Simulation summary

We ran SevenNet-0 (machine-learned potential) on Zr3GeO8 (R-3m) and found that its G_H is 79.80 GPa, its aggregate Young's modulus Y (VRH) is 212.5 GPa, its c11 is 311.7 GPa, its c12 is 150.3 GPa, its c13 is 172.4 GPa and its c33 is 279.7 GPa. We ran PBE+D3(BJ) on NbReS2Se2 (P-6m2) (-3% biaxial strain in the (0001) plane) and found that its DOS near E_F (about ±0.2 eV) is 0.878 states/eV per atom, its E_strain is 24.38 meV per atom and its mean biaxial stress (tension positive) is -6.304 GPa. When ZrCd2 (Fd-3m) is calculated with PBEsol, the Voigt-Reuss-Hill Poisson ratio ν_VRH is 0.295, the longitudinal sound velocity v_l (polycrystalline) is 4.361 km s⁻¹, the v_t (polycrystal) is 2.351 km s⁻¹ and the Debye temperature (elastic) is 283.6 K. When HfZr4CN4 (R3m) (under biaxial strain of -3% in the (0001) plane) is calculated with PET-MAD-S 1.6 (machine-learned potential), the E_strain is 28.75 meV per atom and the mean biaxial stress (tension positive) is -12.93 GPa. We ran PBEsol on TaNbCo4 (F-43m) (no spin) and found that its V/N is 12.2 Å³ per atom. We ran r2SCAN on GeSi2O6 (C222) (-0.5% uniaxial strain along [100]) and found that its distance from silicon to the furthest atom in its first coordination sphere is 1.611 Å and its average transverse strain is 0.175 %. When K2CuCl4 (P4/mmm) (using the K2PdCl4 cell parameters) is calculated with optB88-vdW, the magnetization M is 0.14 μB/atom. We ran SevenNet-0+D3(BJ) (machine-learned potential) on 1T-HfSe2 (P-3m1) and found that its V/N is 24.1 Å³ per atom. We ran PBEsol on Ba2CoWO6 (Fm-3m) (under biaxial strain of -1.5% in the (001) plane) and found that its V/N is 12.8 Å³ per atom. In experiments on unstrained Ba2CoWO6 (Fm-3m), the volume is 13.30 Å³/atom (diffraction). We ran PET-OMat-S (machine-learned potential) on MnNi4Co5 (P3m1) and found that its V/N is 10.8 Å³ per atom. When MnNiTe2 (R-3m) is calculated with PBEsol, the magnetization M is 0.82 μB/atom. We ran PBE0@PBE on Cs2PbSnBr6 (P4/m) (using the Cs2PbSnI6 cell parameters) and found that its calculated band gap is 2.76 eV. We ran PBEsol on hexagonal BaBr2 (P-62m) and found that its V/N is 32.5 Å³ per atom. In the lab, BaBr2 (Pnma) shows a volume of 33.90 Å³/atom (diffraction). We ran PET-OMat-S (machine-learned potential) on LaPbAlNbO6 (F-43m) (under biaxial strain of -1% in the (111) plane) and found that its E_strain is 1.144 meV per atom and its mean biaxial stress (tension positive) is -2.035 GPa. When TiPtPd2Si4 (Pm) (ε_[010] = -3%, uniaxial) is calculated with PET-OMAD-S (machine-learned potential), the V/N is 14.8 Å³ per atom. We ran PBEsol on In4ScSbAs5N (P3m1) and found that its DOS near E_F (about ±0.4 eV) is 0.176 states/eV per atom.